Simulation summary

RbCaSbI6 [P312] by DFT (LDA) (remark: doubtful: it relaxed to a cell whose proportions differ from the given one's by over 8%) => formation energy per atom -1.49 eV per atom
CeNiO3 [R-3c] by PET-OMat-S (machine-learned potential) (remark: not the ground state) => C11 33.52 GPa, C12 338.0 GPa, C13 81.29 GPa, C33 161.5 GPa, C44 40.03 GPa
pyrite-type ruthenium dioxide by vdW-DF => density of states N(E) averaged over approximately E_F ± 0.4 eV 0.638 states/eV per atom
La3Al4Ge2 [P-62m] by DFT-PBEsol => formation energy per atom -0.61 eV per atom
CaZn2SiAs [I4mm] by DFT-PBEsol => density of states N(E) averaged over approximately E_F ± 0.2 eV 0.310 states/eV per atom, C11 121.2 GPa, C12 28.43 GPa, C13 55.12 GPa, C33 94.29 GPa, C44 -0.22 GPa
Mg2CdZnS4 [R3m] by sX-LDA => average volume per atom 17.3 A^3/atom
CrCu3 [Pm-3m] by SCAN (remark: not the ground state) => net magnetization 1.10 μB/atom
SnGeTiO6 [P312] by DFT-HSE06 => lowest Γ-point phonon frequency excluding acoustic modes (imaginary reported as negative) 115.3 cm^-1
PtPd4Bi [C2/m] by DFT-r2SCAN => a 4.946 Å, unit cell dimension b 8.579 Å, unit-cell edge length c 4.905 Å, calculated density 13.96 g cm⁻³, mean distance to the closest neighbouring atom 2.827 Å, average distance from Pt to its 12 nearest neighbors 2.852 Å
Zn2LaInSi [I4mm], lattice parameters set to Mg2LaInSi values by DFT-PBEsol => density of states N(E) averaged over approximately E_F ± 0.2 eV 0.579 states/eV per atom, ħω_p (directional average) 4.355 eV, basal-plane Drude plasma energy ħω_p 4.137 eV, Drude ħω_p (c-axis component) 4.762 eV, direction-averaged ρλ 14.63 10⁻¹⁶ Ω m², (ρλ)_ab 15.71 10⁻¹⁶ Ω m²
InGaAs2 [Cm], biaxially strained by +1.5% in the (001) plane by SG4 => average volume per atom 25.7 A^3/atom
MgZr2C [P63/mmc] by sX-LDA => density of states N(E) averaged over approximately E_F ± 0.2 eV 0.628 states/eV per atom
ThOsH6 [R-3m], under 4 GPa by DFT-HSE06 => lowest Γ-point phonon frequency excluding acoustic modes (imaginary reported as negative) 73.46 cm^-1
LaLuNb2O8 [Cm], biaxially strained by +2% in the (001) plane by DFT-PBEsol => strain energy 7.541 meV/atom, mean in-plane normal stress in the tension-positive convention 4.511 GPa
Ba2AgCu [R3m] by TPSS => computed bandgap energy 0.00 eV
Fe2CuAl3 [P4/mmm], +0.75% [110] uniaxial strain by DFT-PBEsol => average volume per atom 11.9 A^3/atom
RhCu2In [P4/mmm], +2.4% strain along the [001] axis, no transverse cell relaxation by SevenNet-l3i5 (machine-learned potential) => strain energy 3.790 meV/atom, stress along the uniaxial loading direction (positive for tension) 3.340 GPa
Au3Ag2 [C2/m], biaxially strained by +1.2% in the (001) plane by SevenNet-l3i5 (machine-learned potential) => average volume per atom 18.2 A^3/atom
Ta2PtPd [Cmmm], +1.5% biaxial strain in the (001) plane by optB88-vdW (remark: doubtful) => strain energy 10.03 meV/atom
Ba3Mg2Zn [P4/mmm] by PET-OMAD-S (machine-learned potential) => formation energy per atom -0.06 eV per atom
MgCdO2 [R-3m] by DFT-r2SCAN => lowest Γ-point phonon frequency excluding acoustic modes (imaginary reported as negative) 161.5 cm^-1, orientationally averaged electronic relative permittivity ε_r,∞ 4.181, mean κ_lat (T = 300 K) 8.864 W/mK, κ_ph(300 K) perpendicular to the c axis 9.164 W/mK, c-axis lattice thermal conductivity at 300 K 8.265 W/mK, Tr(κ_L)/3 at 300 K with zero isotopic mass variance 9.119 W/mK
InGaO3 [Cmc21] by HSE06+D3(BJ) => average volume per atom 12.2 A^3/atom [expt.: InGaO3 (P63/mmc): volume = 11.42 Å³/atom (diffraction)]
half-Heusler lithium zinc arsenide by GW (G0W0@HSE06) => computed bandgap energy 1.74 eV [expt.: band gap = 1.5 eV (direct)]
Ca2RhPt3 [R-3m] by PET-OMat-S (machine-learned potential) => formation energy per atom -0.85 eV per atom
HfSnGe2O8 [P2/m] by PET-OMat-S (machine-learned potential) (remark: without LO-TO splitting) => top zone-centre optical mode 769 cm^-1
SrAu5Zn [I-4m2] by HSE12s+SOC => average volume per atom 19.7 A^3/atom
BaGaSi [Pmmm] by DFT-r2SCAN => average volume per atom 26.7 A^3/atom
SrZrCu2Zn2 [P-3m1], lattice parameters set to SrZrPt2Zn2 values by r²SCAN+SOC => density of states N(E) averaged over approximately E_F ± 0.2 eV 0.670 states/eV per atom
RbBrF2 [P63/mmc] by HISS => computed lowest direct band-gap energy E_dir 5.515 eV, hole eff. mass (directional harmonic avg.) 2.785 m_e, C11 20.24 GPa, C12 10.43 GPa, C13 12.90 GPa, C33 26.54 GPa
HfIrAg2 [P4/mmm] by PET-OMAD-S (machine-learned potential) => lowest Γ-point phonon frequency excluding acoustic modes (imaginary reported as negative) 100.3 cm^-1
ruthenium dinitride (RuN2) [Pnnm] by PET-OMAD-S (machine-learned potential) => lowest Γ-point phonon frequency excluding acoustic modes (imaginary reported as negative) 168.9 cm^-1
HfSn2PtS8 [C2/m], +3% biaxial strain in the (100) plane by DFT-HSE06 => a 12.37 Å, unit cell dimension b 7.607 Å, unit-cell edge length c 7.339 Å, calculated density 5.105 g cm⁻³, mean distance to the closest neighbouring atom 2.455 Å, shortest Sn nearest-neighbour distance 2.543 Å